Ag3Sn2Te4 (space group C2/c) was studied in r²SCAN+rVV10, where its atomic volume equals 27.8 Å3/atom.

Hf2Ir3Si4 (space group Cmce) was studied in r2SCAN meta-GGA, where its atomic volume equals 15.0 Å3/atom.

Within HSE06 hybrid DFT, CuZn2GaSe4 (space group I-4) is found to have an atomic volume of 22.6 Å3/atom.

Within r2SCAN meta-GGA, Y11Al20RuO48 (space group F222) is found to have an atomic volume of 10.8 Å3/atom.

Within HSEsol, beta-SiC is found to have an atomic volume of 10.2 Å3/atom. Experiment gives it a volume of 10.35 Å³/atom (diffraction).

AlSiCN (space group P3m1) (no spin) was studied in r2SCAN meta-GGA, where its atomic volume equals 10.4 Å3/atom.

Within r2SCAN meta-GGA, Li2BaS2 (space group P-3m1) is found to have an atomic volume of 22.8 Å3/atom.

Sr7Ge3O2 (space group Cmmm) was studied in r2SCAN meta-GGA, where its atomic volume equals 26.4 Å3/atom.

Sc4SeS3 (space group Cmmm) was studied in r²SCAN+rVV10, where its atomic volume equals 18.2 Å3/atom.

La4Ga3Ge (space group Pmm2) was studied in r2SCAN meta-GGA, where its atomic volume equals 27.9 Å3/atom.

Within DFT (PBEsol), rock-salt ScSb (space group Fm-3m) is found to have an atomic volume of 24.4 Å3/atom. Measurements on it find a volume of 25.05 Å³/atom (diffraction).

ZnTi4N3 (space group P6_3/mmc) was studied in DFT (PBEsol), where its atomic volume equals 11.0 Å3/atom.

UIrSi (space group Pnma) was studied in r²SCAN+rVV10, where its atomic volume equals 18.1 Å3/atom.

LiPd2Cu (space group P4/mmm) was studied in r2SCAN meta-GGA, where its atomic volume equals 13.1 Å3/atom.

Within HSEsol, Ba8NiNb7O28 (space group Cm) is found to have an atomic volume of 19.7 Å3/atom.

Within r²SCAN+rVV10, NbTeS (space group R3m) is found to have an atomic volume of 23.3 Å3/atom.

Tl24MgZn7Cl40 (space group I-4m2) was studied in HSEsol, where its atomic volume equals 27.4 Å3/atom.

Within r2SCAN meta-GGA, ThP (space group Fm-3m) is found to have an atomic volume of 25.2 Å3/atom. Experimentally, ThP (Fm-3m) has a volume of 24.80 Å³/atom (diffraction).

yttrium aluminum garnet (Y3Al5O12) was studied in HSE06 hybrid DFT, where its atomic volume equals 10.8 Å3/atom. In the lab, it shows a volume of 10.82 Å³/atom (296 K, diffraction).

Within HSE06 hybrid DFT, Ca3Zn3Te2O12 (space group Ia-3d) is found to have an atomic volume of 12.5 Å3/atom. When it is measured, the volume is 12.60 Å³/atom (diffraction).

YZr4Ru5 (space group P4/mmm) was studied in r2SCAN meta-GGA, where its atomic volume equals 17.8 Å3/atom.

Within r2SCAN meta-GGA, Sc2MgAl5 (space group P4/mmm) is found to have an atomic volume of 17.8 Å3/atom.

Within HSE06 hybrid DFT, AgInMo2O8 (space group P2/c) is found to have an atomic volume of 12.6 Å3/atom.

Within r2SCAN meta-GGA, Os2TaAl (space group Fm-3m) is found to have an atomic volume of 14.8 Å3/atom.

LaYTe3 (space group Fddd) was studied in HSE06 hybrid DFT, where its atomic volume equals 37.9 Å3/atom.

Cu8Al15VO32 (space group C2/m) was studied in r²SCAN+U, where its atomic volume equals 9.4 Å3/atom.

Within r2SCAN meta-GGA, La17Sn6WO36 (space group P1) is found to have an atomic volume of 17.5 Å3/atom.

Within r2SCAN meta-GGA, NaTeF5 (space group Pnma) is found to have an atomic volume of 15.1 Å3/atom. When NaTeF5 (Pnma) is measured, the volume is 15.44 Å³/atom (diffraction).

Within PBE0, Ti2NbO6 (space group P4_2/mnm) is found to have an atomic volume of 10.9 Å3/atom.

Within r2SCAN meta-GGA, 1T-VSe2 (space group P-3m1) is found to have an atomic volume of 21.6 Å3/atom.

Er5P4Se (space group Immm) was studied in r2SCAN meta-GGA, where its atomic volume equals 22.2 Å3/atom.

Within r²SCAN+rVV10, Ba2Ni3 (space group P-3m1) is found to have an atomic volume of 27.2 Å3/atom.